DFT results

La₃In₂ (I4/mmm, no. 139) by LDA => electronic density of states near the Fermi level (within about 0.2 eV) 1.219 states/eV per atom
wurtzite aluminium nitride, -2.4% biaxial strain in the (10-10) plane by PBEsol (remark: without LO-TO splitting) => highest optical phonon frequency at Γ 743 cm⁻¹ [experiment: AlN (F-43m): highest zone-centre phonon 646 cm⁻¹ (film, infrared spectroscopic ellipsometry)]
La₂AgAu (R3m, no. 160) by PET-MAD-S 1.6 (machine-learned potential) => bulk modulus 57 GPa
AlPS₃Se (P1, no. 1), +1.6% biaxial strain in the (001) plane, other dimensions held by LDA => calculated band gap 1.97 eV
Ba₂InBiO₆ (R3̄, no. 148) by PBEsol (remark: doubtful) => average high-frequency dielectric constant 6.540, n_avg (long-wavelength limit, mean over directions) 2.557
Cs₂PoI₆ (I4/m, no. 87) by r2SCAN => CBM effective mass 0.33 m_e
Sr₂Zn (I4/mmm, no. 139) by r2SCAN+SOC (remark: doubtful) => electronic density of states near the Fermi level (within about 0.2 eV) 0.839 states/eV per atom, Fermi velocity averaged over the Fermi surface 4.122 10⁵ m/s
ScCo₃Al₂ (P4/mmm, no. 123) by rVV10 (remark: doubtful: it includes the strain energy of another functional's geometry) => ΔE_f -0.50 eV/atom
K₂Sn₂Se₅O (P1, no. 1) by r2SCAN => total (electronic + ionic) dielectric constant 11.7
germanium carbide (R3̄m, no. 166), -1.5% biaxial strain in the (0001) plane by SCAN+rVV10 => volume per atom 11.9 Å3/atom
RbCdBiBr₃Cl₃ (P1, no. 1) by PET-OMAD-S (machine-learned potential) => ΔE_f -1.22 eV/atom
RbAuS (Cmcm, no. 63) by PBEsol => elastic Debye temperature θ_D 119.2 K